{"formula": "In5GaTe3Se3", "sg": "Cm", "case": "2D sheet, 2 monolayers", "xc": "PBE0@PBE", "remark": "doubtful", "ionization potential (IP) [eV]": 5.92}
{"formula": "LiGaO2", "sg": "P4/mmm", "case": "(110) surface, 6.4 Å film", "xc": "RPBE+D3", "remark": "doubtful: it includes the strain energy of another functional's geometry", "surface energy per unit area [J/m2]": 0.77}
{"formula": "moly disulfide", "case": "2D sheet", "xc": "HSEsol", "computed band gap [eV]": 2.16}
{"formula": "GeCrTe3", "sg": "R-3", "case": "2D sheet, 2 monolayers", "xc": "DFT (LDA)", "computed band gap [eV]": 0.30, "lab value": "bulk GeCrTe3 (R-3): band gap = 0.6 eV (indirect, approximate)"}
{"formula": "YGaSe3", "sg": "P3m1", "case": "2D sheet, 2 monolayers", "xc": "DFT (LDA)", "cleavage energy E_cl [J/m2]": 0.38}
{"formula": "TlAs (110)", "sg": "F-43m", "case": "11.2 Å thick film", "xc": "DFT (PBE)", "surface energy per unit area [J/m2]": 0.31}
{"formula": "ordered In0.4Ga0.6As", "sg": "R3m", "xc": "DFT (PBE)", "unit-cell parameter a [Å]": 4.192, "c-axis length [Å]": 51.45, "density [g/cm³]": 5.175, "mean NN distance [Å]": 2.525, "separation of the closest pair of atoms [Å]": 2.484}
{"formula": "auricupride (AuCu3)", "case": "(111) facet, 6.5 Å thick film", "xc": "DFT (PBEsol)", "remark": "doubtful: the k-mesh, or the interpolation on it, may be too coarse", "surface energy per unit area [J/m2]": 1.47}
{"formula": "indium monophosphide (110)", "case": "6.2 Å thick film", "xc": "PBE0@PBE", "E_vac − E_CBM [eV]": 4.13, "lab value": "electron affinity = 4.4 eV ((110) face, derived from the photoelectric threshold)"}
{"formula": "TaGe2Sb (11-20)", "sg": "R3m", "case": "3.7 Å thick film", "xc": "DFT (PBEsol)", "E_vac − E_CBM [eV]": 4.41}
{"formula": "Zn2SnGeO6", "sg": "R3", "xc": "DFT (PBE)", "computed band gap [eV]": 1.19}
{"formula": "ordered In0.5Ga0.5Se", "sg": "P6_3mc", "xc": "PBE+D3(BJ)", "hole effective mass (harmonic mean over directions) [m_e]": 0.141, "G_VRH [GPa]": 16.15, "Young's modulus (Voigt–Reuss–Hill average) [GPa]": 40.68, "elastic stiffness constant C11 [GPa]": 74.15, "elastic stiffness constant C12 [GPa]": 21.65}